First-principles data

compound	symmetry	system	measured	functional	remark	result
orthorhombic perovskite strontium hafnate	Pnma	-	-	DFT (PBEsol)	-	energy difference ΔE with respect to the P4/mbm phase -13.76 meV/atom
tetragonal La2CoCuSb4	P-4m2	-	-	PET-OMat-S (machine-learned potential)	-	atomic volume 25 Å^3/atom
trigonal Hf2S2SeTe	P3m1	-	-	r2SCAN+rVV10	-	electronic density of states near the Fermi level (within about 0.2 eV) 0.289 states/eV per atom
B20 osmium monosilicide	-	-	density 13.71 g/cm³ (FeSi type), a = 4.731 Å (powder diffraction)	DFT (r2SCAN)	-	D_calc 13.41 g cm⁻³; mean distance to the closest neighbouring atom 2.376 Å; unit-cell parameter a 4.765 Å; average nearest-neighbor distance at the 13-coordinate Os site 2.728 Å
monoclinic Re2W3S5Se5	Cm	-	-	r2SCAN+SOC	-	theoretical band gap Eg 0.0 eV
trigonal Ga4TeSe2S	P3m1	ordered P3m1 structure with 12% unlike-atom pairs	-	PBE+D3(BJ)	-	D_calc 4.932 g cm⁻³; mean distance to the closest neighbouring atom 2.473 Å; unit-cell parameter a 3.820 Å; c lattice constant 31.79 Å
wurtzite CuCl	P63mc	+1% biaxial strain in the (0001) plane, other dimensions held	-	SevenNet-l3i5 (machine-learned potential)	-	E_strain 1.316 meV/atom; average in-plane stress (σxx + σyy)/2 (tensile > 0) 1.049 GPa
rhombohedral lithium bismuthate (LiBiO3)	R-3c	-	-	MACE-MPA-0 (machine-learned potential)	-	lowest zone-centre optic mode frequency (negative when imaginary) -132.6 cm-1
Al2PAs	R3m	-	-	HSE06@PBE	-	theoretical band gap Eg 2.1 eV
tetragonal Sr2CoMnO5	P4/mmm	uniaxial strain ε = +1.2% along [001]	-	BLYP	-	net spin moment 0.6 μ_B/atom
trigonal Sn4ZrGe3	P3m1	-	-	SevenNet-l3i5 (machine-learned potential)	without LO-TO splitting	highest optical phonon frequency at Γ 239 cm-1
trigonal HfWB	P3m1	-	-	PET-OMat-S (machine-learned potential)	-	GH 76.54 GPa; Young's modulus (Voigt–Reuss–Hill average) 201.9 GPa; elastic tensor component C11 331.9 GPa; elastic tensor component C12 109.5 GPa; elastic tensor component C13 116.4 GPa; elastic tensor component C33 327.7 GPa
orthorhombic W2MoSi6	C222	under 2.5 GPa	-	PET-OMat-S+D3(BJ) (machine-learned potential)	without LO-TO splitting	highest optical phonon frequency at Γ 445 cm-1
sulvanite copper niobium sulfide	-	uniaxial strain ε = +1% along [001]	unstrained Cu3NbS4 (P-43m): highest zone-centre phonon 440 cm⁻¹ (infrared reflectivity)	DFT-LDA	without LO-TO splitting	highest optical phonon frequency at Γ 442 cm-1
trigonal GeSi7C8	P3m1	-2.25% strain along [0001], no Poisson relaxation	-	DFT (PBEsol)	-	theoretical band gap Eg 1.9 eV
tetragonal PbAl2TiO6	I-42m	-	-	mBJ	doubtful	electron effective mass m* 1.97 m0
Ge3Si	P-4m2	+0.75% uniaxial strain along [100]	-	GFN1-xTB (tight binding)	-	lowest zone-centre optic mode frequency (negative when imaginary) 70.51 cm-1
W4S5Te3	Pm	at 1 GPa	-	HSE06@PBE	-	theoretical smallest valence-to-conduction band gap at the same k-point 1.041 eV
tetragonal TiAg	P4/nmm	-	-	r2SCAN+rVV10	-	electronic density of states near the Fermi level (within about 0.2 eV) 0.541 states/eV per atom; average Fermi velocity 4.210 10⁵ m/s
rhombohedral In3GaAs2Sb2	R3m	uniaxial strain ε = +0.5% along [11-20]	-	vdW-DF-cx	-	E_strain 0.124 meV/atom; uniaxial tensile stress (negative in compression) 0.279 GPa
VTiCN	R3m	-	-	DFT (PBEsol)	-	atomic volume 9 Å^3/atom
Mg3SSeTe	Imm2	-	-	DFT (PBE)	doubtful	directionally averaged hole effective mass (harmonic mean) 0.727 m0
trigonal MgHgSeTe	P3m1	-	-	DFT (r2SCAN)	without LO-TO splitting	highest optical phonon frequency at Γ 285 cm-1
gallium(III) phosphide (GaP)	-	-	highest zone-centre phonon 367 cm⁻¹ (zinc blende, Raman spectroscopy)	PBE+D3(BJ)	without LO-TO splitting	highest optical phonon frequency at Γ 357 cm-1
tetragonal HfZrC2	P4/mmm	-	-	PET-MAD-S 1.6 (machine-learned potential)	-	energy relative to the ordered R-3m structure 1.372 meV/atom
rhombohedral Pb2SSe	R-3m	-	-	DFT (PBEsol)	-	ΔHf -0.5 eV atom⁻¹
zinc-blende cadmium(II) oxide	-	-	CdO (Fm-3m): bulk modulus 140 GPa	AM05	-	bulk modulus 100 GPa
tetragonal Sr2PbRuO6	I4/m	-	-	DFT (PBE)	-	atomic volume 14 Å^3/atom
tetragonal PbCaRu2O6	I-42m	uniaxial strain ε = -1% along [100]	-	DFT (PBE)	-	c lattice constant 8.050 Å; D_calc 7.472 g cm⁻³; mean distance to the closest neighbouring atom 2.100 Å; shortest center-to-vertex distance in the O coordination polyhedron 2.000 Å; d_max from O to its first coordination shell 2.013 Å; mean lateral strain ε_lat 0.338 %
α-PtO2	P-3m1	+3.6% biaxial strain in the (0001) plane	-	rVV10	-	atomic volume 12 Å^3/atom
orthorhombic FeCoPtNi	Pmmm	-	-	SevenNet-l3i5 (machine-learned potential)	-	atomic volume 12 Å^3/atom
Li2TaNbO6	R-3	+1.6% uniaxial strain along [1-100]	-	DFT (PBE)	-	theoretical smallest valence-to-conduction band gap at the same k-point 2.896 eV